{"compound": "FeSn2", "space_group": "Fmmm", "method": "PW91", "calculated band-gap energy [eV]": 0.00}
{"compound": "BaHfAl4", "space_group": "F-43m", "method": "GGA-PBE", "calculated band-gap energy [eV]": 0.00}
{"compound": "tetragonal Nb5Ge3", "system": "-3% biaxial strain in the (110) plane", "method": "LDA", "calculated band-gap energy [eV]": 0.00, "experiment": "unstrained Nb5Ge3 (I4/mcm): band gap 0 eV (a metal, no gap)"}
{"compound": "Ga4AsSb3", "space_group": "R3m", "system": "+3% biaxial strain in the (0001) plane", "method": "PBE+D3(BJ)", "calculated band-gap energy [eV]": 0.00, "experiment": "unstrained GaAs0.25Sb0.75 (alloy, F-43m): band gap 0.68 eV (polycrystal, 300 K, optical)"}
{"compound": "La2BiScO6", "space_group": "P4/mmm", "method": "GGA-PBE", "calculated band-gap energy [eV]": 0.00}
{"compound": "Ba2TiSnO6", "space_group": "P4/mmm", "system": "+3% biaxial strain in the (001) plane, other dimensions held", "method": "r²SCAN", "calculated band-gap energy [eV]": 2.06}
{"compound": "TiSnS3Se", "space_group": "P3m1", "method": "optB88-vdW", "calculated band-gap energy [eV]": 0.00}
{"compound": "InSb-I", "system": "+2% biaxial strain in the (111) plane, other dimensions held", "method": "HSE", "remark": "doubtful: the gap is so narrow that the bands may be crossed or inverted", "calculated band-gap energy [eV]": 0.05, "experiment": "unstrained InSb (F-43m): band gap 0.16 eV"}
{"compound": "K2H2OS", "space_group": "Pm", "method": "HSE06@PBE", "calculated band-gap energy [eV]": 4.62}
{"compound": "TiAlAs", "space_group": "Fdd2", "system": "+2.4% biaxial strain in the (001) plane", "method": "r²SCAN", "calculated band-gap energy [eV]": 0.00}
{"compound": "CeYIr6B4", "space_group": "P6/mmm", "method": "r²SCAN", "calculated band-gap energy [eV]": 0.00}
{"compound": "SnGeSi2O8", "space_group": "Amm2", "method": "PBE0@PBE", "calculated band-gap energy [eV]": 4.42}